Simulation summary

Calculations on a neutral interstitial Cu atom in Cd2CaCs2S4 [#12] (simulation box of 36 atoms) with BEEF-vdW yield a calculated widest gap near the Fermi level of 1.469 eV and a calculated gap between filled and empty levels of 0.000 eV.

With DFT (r2SCAN), we obtain for a neutral interstitial Li atom in Lu2Ba2O5 [#46] (simulation box of 36 atoms) (remark: doubtful) a calculated widest gap near the Fermi level of 1.723 eV and a calculated gap between filled and empty levels of 0.339 eV.

With hybrid DFT (HSE06), we obtain for F substituting for Cl in K2MnCl6 [Fm-3m] (1 in 24) (remark: doubtful) a calculated widest gap near the Fermi level of 1.837 eV.

With DD-RSH-CAM, we obtain for a neutral missing Mn atom in MnCuRbTe2 [#44] (simulation box of 30 atoms) a calculated widest gap near the Fermi level of 2.013 eV, a calculated gap between filled and empty levels of 0.000 eV, a net spin moment of the cell of 3 μB and a largest spin moment on one atom of 4.558 μB.

With PBEsol+D3(BJ), we obtain for Zn8S3Se4Te [Pm] a calculated widest gap near the Fermi level of 1.003 eV and a calculated gap between filled and empty levels of 1.003 eV.

With hybrid DFT (HSE06), we obtain for GaAgSeTe [#24] a calculated widest gap near the Fermi level of 1.279 eV and a calculated gap between filled and empty levels of 1.279 eV.

With mBEEF, we obtain for a 2D sheet of Sn4HfSSe9 a calculated widest gap near the Fermi level of 0.737 eV and a calculated gap between filled and empty levels of 0.737 eV.

With hybrid DFT (HSE06), we obtain for Sn replacing As (next to 4 Al) in Al2GaAsSb2 [#156] (on 1 of 8 sublattice sites) a calculated widest gap near the Fermi level of 0.358 eV and a calculated gap between filled and empty levels of 0.000 eV.

Calculations on Sn2Pb3Se4Te [#8] with DFT (r2SCAN) yield a calculated widest gap near the Fermi level of 0.476 eV and a calculated gap between filled and empty levels of 0.476 eV.

Calculations on a neutral N self-interstitial in H2HgNCl [#51] (simulation box of 40 atoms) with GW (G₀W₀@r2SCAN) (remark: doubtful) yield a calculated widest gap near the Fermi level of 2.894 eV.

Calculations on barium magnesium tetrafluoride [#36] with r2SCANh yield a calculated widest gap near the Fermi level of 9.066 eV and a calculated gap between filled and empty levels of 9.066 eV. In experiments on it, the optical gap is 9.5 eV (absorption onset from transmission and excitation spectra).

With DD-RSH-CAM, we obtain for Hf replacing Sn in calcium tin oxide [#148] (on 1 of 8 sublattice sites) a calculated widest gap near the Fermi level of 6.518 eV and a calculated gap between filled and empty levels of 6.518 eV. As measured, undoped CaSnO3 (R-3) has a band gap of 4.4 eV (powder, optical absorption).

Calculations on S replacing P in Ga6N3P2As [#21] (on 1 of 4 sublattice sites) with r2SCAN+D4 yield a calculated widest gap near the Fermi level of 0.880 eV and a calculated gap between filled and empty levels of 0.000 eV.

With DD-RSH-CAM, we obtain for Mo replacing P (site 2 of 2) in CaP2N4 [#9] (on 1 of 8 sublattice sites) a calculated widest gap near the Fermi level of 2.948 eV, a calculated gap between filled and empty levels of 2.948 eV and a net spin moment of the cell of 1 μB.

Calculations on C substituting for N (site 3 of 3) in Mg2AlTaN4 [Pmn21] (1 in 16) with hybrid DFT (HSE06) yield a calculated widest gap near the Fermi level of 2.460 eV, a calculated gap between filled and empty levels of 1.581 eV, a net spin moment of the cell of 1 μB and a largest spin moment on one atom of 0.457 μB.

Calculations on a neutral missing Sb atom in Ga5PAs2Sb2 [#119] (simulation box of 30 atoms) with hybrid DFT (HSE06) yield a calculated widest gap near the Fermi level of 0.426 eV and a calculated gap between filled and empty levels of 0.000 eV.

Calculations on Cd replacing Ag (site 2 of 2) in SnAg2MgTe4 [#82] (on 1 of 8 sublattice sites) with hybrid DFT (HSE06) (remark: doubtful) yield a calculated widest gap near the Fermi level of 0.866 eV.

With DFT-PBEsol, we obtain for a neutral missing Ba atom in ZnBa3O4 [#167] (simulation box of 32 atoms) a calculated widest gap near the Fermi level of 2.499 eV and a calculated gap between filled and empty levels of 0.000 eV.

With hybrid DFT (HSE06), we obtain for HgCd5S4Te2 [#1] a calculated widest gap near the Fermi level of 0.801 eV and a calculated gap between filled and empty levels of 0.801 eV.

With DFT (LDA), we obtain for Ga replacing Al in rhombohedral perovskite AlBiO3 (on 1 of 8 sublattice sites) a calculated widest gap near the Fermi level of 2.605 eV and a calculated gap between filled and empty levels of 2.605 eV.

With hybrid DFT (HSE06), we obtain for rutile (titania) a calculated widest gap near the Fermi level of 3.432 eV and a calculated gap between filled and empty levels of 3.432 eV. Measurements on TiO2 (P42/mnm) find a band gap of 3.0 eV (rutile, bulk).

Calculations on Mo replacing Bi in tetradymite-type Bi2Se2Te (on 1 of 14 sublattice sites) with DFT (r2SCAN) yield a calculated widest gap near the Fermi level of 0.749 eV and a calculated gap between filled and empty levels of 0.749 eV. In experiments on undoped Bi2Se2Te (alloy, R-3m), the band gap is 0.25 eV (ARPES at 10-80 K).

With DSH, we obtain for Sc replacing Ti in dizinc titanate [#95] (on 1 of 4 sublattice sites) (remark: doubtful: a hybrid seldom loses a moment, so this one has probably kept a false state from its start) a calculated widest gap near the Fermi level of 4.003 eV, a calculated gap between filled and empty levels of 0.000 eV, a net spin moment of the cell of 0.000 μB and a largest spin moment on one atom of 0.233 μB. In the lab, undoped Zn2TiO4 (cubic inverse spinel, Fd-3m) shows an optical gap of 3.56 eV (direct Tauc plot, phase assigned within multiphase powder, diffuse reflectance Tauc plot).

With HSEsol, we obtain for a neutral missing B atom in sodium strontium orthoborate [#14] (simulation box of 48 atoms) (remark: doubtful) a calculated widest gap near the Fermi level of 2.203 eV.